Simulation summary

Crystal & Symmetry & Theory & Atomic volume [Å³ per atom] & experiment \\
\hline
rhombohedral octalithium stannate & R-3, no. 148 & r2SCAN & 8.7 & volume 8.77 Å³/atom (diffraction) \\
hexagonal Cs3V2Br9 (cesium vanadium bromide) & P6_3/mmc, no. 194 & r2SCAN+U+rVV10 & 32.6 & - \\
monoclinic CaSeO4·2H2O & C2/c, no. 15 & r2SCAN+rVV10 & 10.7 & - \\
monoclinic CaLaO2(O2) & Cm, no. 8 & r2SCAN & 15.4 & - \\
scheelite-type strontium chromate(VI) & - & r2SCAN & 13.8 & SrCrO4 (P21/c): volume 14.26 Å³/atom (diffraction) \\
monoclinic tetrapotassium divanadate & C2/m, no. 12 & r2SCAN & 17.4 & - \\
Ba3Sr4O7 & Immm & r2SCAN & 19.0 & - \\
MgHgSn2P4 & I-4 & r2SCAN+rVV10 & 24.9 & - \\
AgIn4AlTe8 & P-42m & r2SCAN+rVV10 & 34.3 & - \\
tetragonal LaYZn2As2O2 & P4mm, no. 99 & r2SCAN & 18.1 & - \\
rhombohedral La2GeI2 & R-3m, no. 166 & r2SCAN+rVV10 & 37.5 & volume 37.51 Å³/atom (diffraction) \\
triclinic MgMnB2O5 & P-1, no. 2 & r2SCAN+U & 9.9 & - \\
SrAgInF6 & P42nm & r2SCAN & 17.0 & - \\
tetragonal Ca3ZnON2 & P4/mmm, no. 123 & r2SCAN & 15.3 & - \\
monoclinic InMoO4F & C2/m, no. 12 & r2SCAN & 17.1 & - \\
orthorhombic SrI2·H2O & Pnma, no. 62 & r2SCAN & 23.8 & - \\